Na₂RbAs (Fm-3m) / DFT-PBEsol / me* 0.06 m_0
Al₂Au₄TiSc (P4/mmm) / MACE-MPA-0 (machine-learned potential) / incompressibility 124 GPa
AlGaN₂ (P4/nmm) / DFT-r2SCAN (remark: without LO-TO splitting) / highest-frequency Γ mode without LO–TO splitting 752 cm-1
Ag₂BaSiSe₄ (I-42m), +0.5% biaxial strain in the (001) plane / PET-OMAD-S (machine-learned potential) (remark: without LO-TO splitting) / highest-frequency Γ mode without LO–TO splitting 398 cm-1
In₂Ag₂SeS₃ (Pm) / DFT-PBEsol / E_form -0.36 eV atom⁻¹
Al₂Co₂LaB (P4/mmm) / AM05 (remark: doubtful: it includes the strain energy of another functional's geometry) / E_form -0.44 eV atom⁻¹
triiron silicide (Fm-3m) / BLYP / total magnetic moment per atom 1.29 μ_B/atom; vs experiment: saturation moment per atom 1.27 μB (D0_3, 6.5 K, bulk, prepared at 800 C)
ZrHf₃CN₃ (P3m1) / PET-OMat-S (machine-learned potential) / lowest Γ-point phonon frequency excluding acoustic modes (imaginary reported as negative) 80.47 cm-1
Ta₄SiC₂As (P-6m2) / DFT-PBEsol / second-order elastic constant C33 389.0 GPa / second-order elastic constant C44 210.3 GPa / Voigt-Reuss-Hill Poisson ratio ν_VRH 0.261 / speed of sound (longitudinal, polycrystalline) 5.719 km s⁻¹ / S-wave velocity of the polycrystalline material 3.250 km s⁻¹ / elastic Debye temperature θD 449.1 K
AgCuLa₂Zn₂P₄ (Cm) / SCAN+rVV10 (remark: doubtful: it includes the strain energy of another functional's geometry) / E_form -0.84 eV atom⁻¹
ThCl4 (I41/amd) / PET-OMat-S (machine-learned potential) / volume per atom 28.5 Å³/atom; vs experiment: volume 26.98 Å³/atom (diffraction)
RhNaCs₂Cl₆ (Fm-3m) / HISS+SOC / calculated electronic band gap 3.88 eV
CuLa₂Si (Pmm2) / DFT-PBEsol / calculated density 6.738 g/cm3 / mean NN distance 2.844 Å / a-axis lattice constant 3.891 Å / lattice constant b 4.496 Å / cell parameter along the c axis 5.204 Å / Si-site bond length averaged over the 12 nearest neighbours 3.204 Å
SnPtBaGe₂ (I4mm) / DFT-r2SCAN / E_form -0.68 eV atom⁻¹
ZrMoS3Te (P3m1) / r2SCAN+rVV10 / electronic density of states near the Fermi level (within about 0.2 eV) 0.450 states/eV per atom
AgCsFr₂F₆ (Fm-3m) / DFT-r2SCAN (remark: without LO-TO splitting) / highest-frequency Γ mode without LO–TO splitting 433 cm-1
InAl₃AsBi₃ (Amm2) / r2SCAN+D3(BJ) / E_form -0.08 eV atom⁻¹
Al₅CoSc (P4/mmm) / DFT-HSE06 / electronic density of states near the Fermi level (within about 0.2 eV) 0.246 states/eV per atom
Zn₂MgS₂Se (P3m1), +0.5% biaxial strain in the (0001) plane / DFT-PBEsol / a-axis lattice constant 3.939 Å / cell parameter along the c axis 9.608 Å / calculated density 3.834 g/cm3 / mean NN distance 2.357 Å / minimum distance from Se to its nearest neighbors 2.433 Å / maximum first-shell Se–neighbour separation r_max 2.576 Å
full-Heusler Ru₂TiGe / DFT-PBEsol (remark: without LO-TO splitting) / highest-frequency Γ mode without LO–TO splitting 246 cm-1
Cu₃Rh (P-6m2) / vdW-DF-C09 / electronic density of states near the Fermi level (within about 0.2 eV) 0.691 states/eV per atom / average Fermi velocity 4.505 10⁵ m/s
CuPt₄Cd₃ (I4/mmm) / DFT-HSE06 (remark: without LO-TO splitting) / highest-frequency Γ mode without LO–TO splitting 188 cm-1
Ta2VCo2Mo (C2/m) / DFT-PBEsol / electronic density of states near the Fermi level (within about 0.2 eV) 1.285 states/eV per atom / Voigt–Reuss–Hill shear modulus 93.68 GPa / Young's modulus (Voigt–Reuss–Hill average) 249.7 GPa / Voigt-Reuss-Hill Poisson ratio ν_VRH 0.333 / speed of sound (longitudinal, polycrystalline) 5.470 km s⁻¹ / S-wave velocity of the polycrystalline material 2.738 km s⁻¹
AgSeO₃ (P-1) / r2SCAN+D3(BJ) (remark: doubtful: it relaxed to a cell whose proportions differ from the given one's by over 8%) / lowest Γ-point phonon frequency excluding acoustic modes (imaginary reported as negative) 69.39 cm-1
Nb₂Se₃Te (P-6m2) / rVV10 (remark: without LO-TO splitting) / highest-frequency Γ mode without LO–TO splitting 272 cm-1
B2 barium monotelluride / vdW-DF3-opt2 / volume per atom 37.0 Å³/atom; vs experiment: BaTe (Fm-3m): volume 42.62 Å³/atom (diffraction)
ScLaSe₂ (R-3m) / DFT-r2SCAN / e-ph resistivity at 300 K (I ∥ ab) 32.97 μΩ·cm / ρph(300 K) along c 29.11 μΩ·cm / dimensionless electron–phonon coupling λel-ph 0.507 / electron mean free path λ (300 K) 4.510 nm
aluminium thiophosphate (I-4), -1% biaxial strain in the (001) plane / DFT-r2SCAN / a-axis lattice constant 5.534 Å / cell parameter along the c axis 8.804 Å / calculated density 2.293 g/cm3 / mean NN distance 2.085 Å / minimum distance from P to its nearest neighbors 2.048 Å / maximum first-shell P–neighbour separation r_max 2.048 Å
Ga₂SeS (R3m), +2% biaxial strain in the (0001) plane / HSE06+D3(BJ) / calculated electronic band gap 1.75 eV
Sb₃AlN₃P (P3m1) / DFT-HSE06 (remark: without LO-TO splitting) / highest-frequency Γ mode without LO–TO splitting 660 cm-1
ZnRh₃Ag₂ (P4/mmm) / DFT-r2SCAN / lowest Γ-point phonon frequency excluding acoustic modes (imaginary reported as negative) 69.82 cm-1
Ga₇P₅As₂ (R3m) / DFT-HSE06 / calculated electronic band gap 1.96 eV